DFT results

OFR2 predicts that Ag2AuPd5 (space group P2/m, No. 10) has a cell volume per atom of 15.4 Å3/atom. PET-OMat-S (machine-learned potential) predicts that SrLi2I4 (space group C2/m, No. 12) has a wavenumber of the lowest-lying optical phonon at the Brillouin zone centre (negative if imaginary) of 26.43 cm-1. LDA gives V4Ta2ZrHfGe4 (space group I4mm, No. 107) an E_form of -0.57 eV/atom. PBEsol predicts that TlRb4Br5 (space group I4, No. 79) has a cell volume per atom of 39.0 Å3/atom. WC predicts that Zn2FeMn (space group Fm-3m, No. 225) has a DOS near EF (about ±0.2 eV) of 0.969 states/eV per atom, an average Fermi velocity of 2.715 10⁵ m/s, a spin polarization near the Fermi level of -39.50 % and a maximum atom-resolved spin moment of 3.046 μ_B. PET-MAD-S 1.6 (machine-learned potential) predicts that body-centered cubic Al has a cell volume per atom of 16.2 Å3/atom. Experimentally, Al (Fm-3m) has a volume of 16.41 Å³/atom (diffraction). BEEF-vdW gives SnGeSSe (space group Pmmn) (remark: doubtful: it relaxed to a cell whose proportions differ from the given one's by over 8%) a mh* (harmonic average over directions) of 0.203 m_e. Hartree-Fock predicts that K2CaZrS4 (space group P2/m) has a theoretical minimum direct energy gap of 8.400 eV. r2SCAN gives Bi3Zn4Ba2P (space group C222, No. 21) (+3% biaxial strain in the (001) plane, other dimensions held) (remark: without LO-TO splitting) a highest-frequency Γ mode without LO–TO splitting of 172 cm-1. rVV10 predicts that PdSnTe4 (space group C2/m) has a cell volume per atom of 30.0 Å3/atom. PET-MAD-S 1.6 (machine-learned potential) gives SrCu2GaSn (space group Imm2) (on the lattice of SrAg2GaSn) a wavenumber of the lowest-lying optical phonon at the Brillouin zone centre (negative if imaginary) of 22.55 cm-1. PBEsol gives CoFe2Ge (space group F-43m, No. 216) a magnetic moment of 1.25 Bohr magnetons per atom. Experiment gives it a saturation moment per atom of 1.35 μB (polycrystal, 5 K, SQUID magnetometry at 5 T). MACE-MPA-0 (machine-learned potential) gives In3MgNi2Rh2 (space group Fmmm, No. 69) a bulk modulus B0 of 124 GPa. B3LYP+SOC gives Cd4MgSe5 (space group R3m, No. 160) a theoretical VBM–CBM gap of 1.70 eV. r2SCAN gives In2ZnNi6Sc3 (space group Immm, No. 71) a ρ_calc of 7.458 g/cm³, an average nearest-neighbor distance ⟨dNN⟩ of 2.602 angstrom, an a of 4.349 angstrom, a length of lattice vector b of 6.132 angstrom, a cell length c of 13.06 angstrom and an average distance from In to its 8 nearest neighbors of 2.706 angstrom. LDA predicts that ZnCa3 (space group Pm-3m, No. 221) (on the lattice of Ca3Mg) (remark: doubtful) has an average Fermi velocity of 2.982 10⁵ m/s.